[SevenNet-0+D3(BJ) (machine-learned potential)] monoclinic BaSbCl [Cc] (remark: doubtful: it relaxed to a cell whose proportions differ from the given one's by over 8%): lowest ω_opt(Γ) (< 0 if imaginary) = 32.49 cm⁻¹
[PBEsol] W6CoCu [Pm-3]: atomic volume = 14.6 Å^3/atom
[r²SCANh] orthorhombic W₂MoSi₆ [C222], ε_biax = +1.6% in the (100) plane: theoretical band gap = 0.45 eV
[PET-MAD-S 1.6 (machine-learned potential)] orthorhombic Ta₂O₅ [Cmmm]: atomic volume = 13.8 Å^3/atom; vs measured: Ta2O5 (Pmmm): volume = 12.73 Å³/atom (diffraction)
[MACE-MPA-0 (machine-learned potential)] tetragonal Pt₂GeSi [P4/mmm]: ΔH_f = -0.25 eV/atom
[PBE] monoclinic Y₂TaAsO₈ [Cm], ε_biax = -3% in the (100) plane: electron effective mass m* = 1.77 mₑ
[PBEsol] monoclinic CoPtGe₂ [P2₁]: ΔH_f = -0.22 eV/atom
[PBEsol] rhombohedral Sc₂BiFeO₆ [R3]: lattice parameter a = 5.428 Å, cell parameter along the c axis = 14.22 Å, density ρ = 6.190 g/cc, mean nearest-neighbor separation = 2.043 Å